{"compound": "AuBO2", "space_group": "#12", "system": "constrained to the AgBO2 lattice", "method": "HSE06", "calculated Eg [eV]": 2.47}
{"compound": "TiMo3S4Te4", "space_group": "#156", "system": "uniaxial [11-20] strain of +1%, laterally clamped", "method": "r²SCAN", "calculated Eg [eV]": 0.00}
{"compound": "BaCa2Zn2", "space_group": "#65", "method": "HSE06", "calculated Eg [eV]": 0.00}
{"compound": "Pt3Se8", "space_group": "#148", "method": "M11-L", "calculated Eg [eV]": 0.00}
{"compound": "Hf2SnS6", "space_group": "#164", "system": "at a pressure of 0.5 GPa", "method": "HSE06+D3", "calculated Eg [eV]": 1.93}
{"compound": "GaGeTe", "space_group": "#12", "system": "+1.5% uniaxial strain parallel to [100]", "method": "PBE0-1/3", "calculated Eg [eV]": 1.63}
{"compound": "CdHgS2", "space_group": "#115", "system": "superlattice, 3/3 stacking", "method": "HISS", "calculated Eg [eV]": 1.50}
{"compound": "zincblende GaN", "system": "-3% uniaxial strain parallel to [111]", "expt.": "unstrained GaN (zincblende, F-43m): band gap 3.3 eV (0 K)", "method": "HSE06", "calculated Eg [eV]": 2.96}
{"compound": "CV2", "space_group": "#164", "system": "[0001]–[1-100] shear strain: +1.8%", "expt.": "unstrained VC0.5 (alloy, orthorhombic, Pbcn): band gap 0 eV (a metal, no gap)", "method": "AM05", "calculated Eg [eV]": 0.00}
{"compound": "GaAlN2", "space_group": "R3m", "system": "+1% uniaxial strain along [11-20]", "method": "GGA-PBEsol", "calculated Eg [eV]": 2.61}
{"compound": "Nb3Ir", "space_group": "#223", "system": "(001) biaxial strain, ε = +1%", "expt.": "unstrained Nb3Ir (Pm-3n): band gap 0 eV (a metal, no gap)", "method": "HSE06", "calculated Eg [eV]": 0.00}
{"compound": "Li2SnF6", "space_group": "#162", "method": "TM", "calculated Eg [eV]": 5.29}
{"compound": "Cs2SiP2", "space_group": "#72", "method": "HSE06", "calculated Eg [eV]": 2.02}
{"compound": "PtI2Br2", "space_group": "#10", "method": "LDA (VWN)", "calculated Eg [eV]": 0.00}
{"compound": "Ba3Se", "space_group": "#166", "method": "r²SCAN", "calculated Eg [eV]": 0.00}
{"compound": "NbRu7", "space_group": "#42", "method": "HSE06", "calculated Eg [eV]": 0.00}
{"compound": "antiperovskite Ni3ZnC", "system": "(001) biaxial strain, ε = -0.8%", "method": "PBEsol+DMFT", "calculated Eg [eV]": 0.00}
{"compound": "MgPb2I6", "space_group": "#12", "system": "uniaxial [010] strain of +3%, laterally clamped", "method": "HSE06+D3(BJ)", "calculated Eg [eV]": 3.14}
{"compound": "CsZn4BiAs2", "space_group": "#123", "system": "+2% uniaxial strain parallel to [001]", "method": "HISS", "remark": "doubtful", "calculated Eg [eV]": 0.41}
{"compound": "FeO", "space_group": "#131", "system": "constrained to the CuO lattice", "method": "r²SCAN+SOC", "calculated Eg [eV]": 0.00}
{"compound": "Ni7Ge", "space_group": "#225", "method": "GGA-PBEsol", "calculated Eg [eV]": 0.00}
{"compound": "Y3Sc2Al2N7", "space_group": "#166", "method": "HSE06", "calculated Eg [eV]": 1.09}
{"compound": "TiFeCoSi", "space_group": "#216", "system": "(001) biaxial strain, ε = +1.5%", "method": "HSE06", "calculated Eg [eV]": 0.00}
{"compound": "black orthorhombic CsPbI3", "system": "-0.8% uniaxial strain parallel to [100]", "method": "HSE06", "calculated Eg [eV]": 3.24}
{"compound": "Ti2Ta3", "space_group": "C2/m", "method": "r²SCAN+SOC", "calculated Eg [eV]": 0.00}
{"compound": "Ca4BaTe5", "space_group": "#139", "method": "DD-RSH-CAM", "calculated Eg [eV]": 2.54}
{"compound": "AgTlI2", "space_group": "#140", "system": "at a pressure of 1 GPa", "method": "DD-r²SCANH", "calculated Eg [eV]": 2.57}
{"compound": "TaRhPb", "space_group": "#216", "system": "constrained to the TaRhSn lattice", "method": "PBEsol0", "calculated Eg [eV]": 2.37}
{"compound": "MnPt", "space_group": "Pmma", "expt.": "MnPt (P4/mmm): band gap 0 eV (metallic, no gap)", "method": "r²SCAN", "calculated Eg [eV]": 0.00}
{"compound": "InAlSb2", "space_group": "#160", "system": "+1.5% (0001) biaxial strain, out-of-plane dimension fixed", "method": "LDA", "remark": "doubtful: the gap is so narrow that the bands may be crossed or inverted", "calculated Eg [eV]": 0.04}
{"compound": "ZrPtS2Se2", "space_group": "C2/m", "method": "HSE06", "calculated Eg [eV]": 0.87}
{"compound": "TiNbZn2", "space_group": "#123", "system": "+1% uniaxial strain parallel to [100]", "method": "HSE12", "calculated Eg [eV]": 0.00}